{"compound": "La3CuGeSe7", "space_group": "P63", "method": "r2SCAN's bands fitted to HSE06's (with spin-orbit coupling)", "E_CBM − E_VBM of the bands used (HSE06+SOC) [eV]": 2.02}
{"compound": "SrAs2O6", "space_group": "P-31m", "method": "full matrix elements in PBEsol, on HSE06's bands", "mobility of electrons from a full-matrix-element calculation [cm²/(V s)]": 65}
{"compound": "ZnBi4O9", "space_group": "P2/c", "method": "DD-r2SCANH with spin-orbit coupling", "offset of the lowest direct gap above the band gap computed with DD-r²SCANH [eV]": 0.00}
{"compound": "lisiguangite (PtCuBiS3)", "experimental value": "volume 20.32 Å³/atom (diffraction)", "method": "r2SCAN+rVV10", "V/N [Å³ per atom]": 19.9}
{"compound": "Co12YB6", "space_group": "R-3m", "experimental value": "ordered moment 0.44 μB (for Co, mean over Co sites), saturation moment per atom 0.342 μB (SrNi12B6 type, 4.2 K)", "method": "r2SCAN meta-GGA", "maximum atomic magnetic moment μ_max [μB]": 1.35, "saturation magnetic polarisation Js [T]": 0.60, "unsigned degree of spin polarisation at EF [%]": 29, "energy of the lowest non-ferromagnetic order relative to the ferromagnetic state [meV per magnetic atom]": 5}
{"compound": "Zn2SiSe4", "space_group": "I-42m", "system": "temperature: 600, carriers: holes, doping: 19", "method": "r2SCAN meta-GGA", "best-to-worst-axis S²σ ratio at 600 K from AMSET, at the hole concentration that maximises the best-axis S²σ": 1.5, "peak p-type ZT at 600 K with an assumed lattice thermal conductivity": 0.62, "deformation potential constant for holes [eV]": 1.0, "electronic contribution to the dielectric constant as entered in AMSET": 6.2}
{"compound": "Nd2EuS4", "space_group": "I-42d", "method": "r2SCAN+rVV10", "formation energy from the elements [eV per atom]": -2.47}
{"compound": "Al2Ni6B", "space_group": "Fm-3m", "method": "r2SCAN meta-GGA", "magnetic moment per atom [μB/atom]": 0.00}